Boron incorporated on the carbon sublattice (site 2 of 2) in Si4C3Ge (P-4m2) (1 out of 12) was studied in GFN1-xTB (tight binding), where its density of states within about 0.4 eV of the Fermi energy equals 0.104 states/eV per atom.
Within GGA-PBEsol, the (110) surface of WMoN (Imma) (5.9 Å film) is found to have an electron work function of 4.4 eV.
Within GGA-PBE, TaNbO5 (P21/m) is found to have a cell length a of 3.950 Å, a unit-cell parameter b of 3.856 Å, a c-axis lattice parameter of 13.07 Å, a mass density of 5.905 g/cm^3, a nearest-neighbor distance averaged over all atoms of 1.888 Å and a β angle of the conventional unit cell of 90.06 deg.
The (11-20) surface of ScZnAlO4 (R3m) (4.9 Å thin film) was studied in LDA, where its calculated energy band gap equals 2.5 eV.
Within HSE, the (11-20) surface of CaCdAsBr (P-6m2) (9.6 Å film) is found to have a calculated energy band gap of 2.2 eV.
Within HSE06@PBE, the (11-20) surface of SnGeSTe (R3m) (6.2 Å film) is found to have a calculated energy band gap of 0.7 eV.
The (110) surface of carbon (Fd-3m) (8.8 Å slab, dangling bonds saturated with H) was studied in HSE06@PBE, where its electron affinity χ equals 0.8 eV.
Mg substituting for In in Ga2InN3 (P3m1) (1 in 4) was studied in GGA-PBE (remark: doubtful: it includes the strain energy of another functional's geometry), where its substitution energy E_sub equals -0.8 eV.
Arsenic incorporated on the silicon sublattice (next to 2 Ni, 3 Si and 4 Ta) in Ta3NiSi4 (Pm) (x_As = 6.25%) was studied in GGA-PBEsol, where its density of states within about 0.4 eV of the Fermi energy equals 0.462 states/eV per atom.
CsKNO8I (I-4m2) was studied in GGA-PBEsol (remark: doubtful: the average over energy may be far from the value at the Fermi level itself, and can even change the other way), where its density of states within about 0.4 eV of the Fermi energy equals 0.639 states/eV per atom.
Aluminum incorporated on the silicon sublattice (next to 2 Hf, 6 Si and 4 Ti) in HfTi3Si8 (C2) (1 out of 24) was studied in GGA-PBEsol, where its density of states within about 0.4 eV of the Fermi energy equals 0.270 states/eV per atom.
Within HSE06@PBE, the (100) surface of Ga4AlN5 (I-4) (10.6 Å thin film) is found to have a calculated lowest direct band-gap energy E_dir of 0.595 eV. When Al0.2Ga0.8N (alloy, wurtzite, P63mc) is measured, the band gap is 3.88 eV (film, 295 K, optical transmission).
Within GGA-PBEsol, the (11-20) surface of wurtzite ZnS (P63mc) (3.8 Å film) is found to have a surface energy per unit area of 0.4 J/m².
Within GGA-PBE, monoclinic InGaO3 is found to have a V/N of 13 Å^3/atom. When InGaO3 (P63/mmc) is measured, the volume is 11.42 Å³/atom (diffraction).
Within LDA, Sb substituting for Se (next to 3 In) in InGaSe2 (R3m) (12.5% Sb) (remark: doubtful) is found to have a M_tot per cell of 0.221 μB and a maximum atom-resolved spin moment of 0.052 μB.
Cr2VAs2I2 (C2/m) was studied in GGA-PBEsol, where its V/N equals 22 Å^3/atom.
The (100) surface of BaFe2PAs (I4mm) (7.7 Å thin film) was studied in GGA-PBEsol (remark: doubtful), where its density of states within about 0.2 eV of the Fermi energy equals 1.504 states/eV per atom.
Within HSE03, the (010) surface of Y2Hf2O7 (C2/m) (14.1 Å film) is found to have a calculated lowest direct band-gap energy E_dir of 4.905 eV.
Within MS2, a neutral palladium self-interstitial in Ir2PtPdSi4 (Pm) (32 atoms per supercell, pure elements as reference) (remark: doubtful: it includes the strain energy of another functional's geometry) is found to have an energy of formation of 2.5 eV.
zirconium titanate (Pmn2_1) was studied in rigid-ion Morse (force field), where its V/N equals 19 Å^3/atom.
The (11-20) surface of Zn2SSe (R3m) (7.8 Å thin film) was studied in GGA-PBE, where its electron affinity χ equals 3.6 eV.
Within r²SCAN, a neutral scandium vacancy in B1 scandium monoarsenide (32-atom simulation cell, Sc-rich chemical potentials) is found to have an energy of formation of 5.8 eV.
Within revPBE, In3Sn (Cmmm) is found to have a density of states within about 0.4 eV of the Fermi energy of 0.475 states/eV per atom.
TlIn2SbS4 (I-42m) was studied in GGA-PBE (remark: doubtful: the cell and its end members may not have kept one structure), where its excess enthalpy over a mechanical mixture of I-43m Tl3SbS4 and I-43m In3SbS4 equals 0.761 meV atom⁻¹.
The (10-11) surface of PdCo2Si6 (P-3m1) (9.3 Å thin film) was studied in GGA-PBE (remark: doubtful: it includes the strain energy of another functional's geometry), where its surface energy per unit area equals 1.1 J/m².
Within GGA-PBE, the (110) surface of AgPdAl2 (Fm-3m) (6.6 Å thin film) is found to have an electron work function of 4.7 eV.
rock-salt erbium monophosphide was studied in CHGNet 0.3.0 (machine-learned potential) (remark: not the ground state), where its V/N equals 22 Å^3/atom.
Within r²SCAN, a neutral selenium-on-gallium antisite (site 2 of 2) in defect chalcopyrite mercury selenogallate (cell size N_atoms = 35) is found to have a M_tot per cell of 1 μB.
The (11-20) surface of Au2AgSn (P-6m2) (8.3 Å thin film) was studied in PBEsol+D3(BJ), where its calculated energy band gap equals 0.0 eV.
body-centered tetragonal indium metal was studied in GGA-PBE, where its density of states within about 0.2 eV of the Fermi energy equals 0.459 states/eV per atom and its mean Fermi velocity ⟨vF⟩ equals 14.39 10⁵ m/s.
Within GGA-PBEsol, the (010) surface of TaNbC2 (C2/m) (7.9 Å thin film) is found to have an electron work function of 4.0 eV.
The (010) surface of TiRuO4 (Cmmm) (13.3 Å thin film) was studied in r²SCAN (remark: doubtful: it includes the strain energy of another functional's geometry), where its surface energy per unit area equals 0.7 J/m².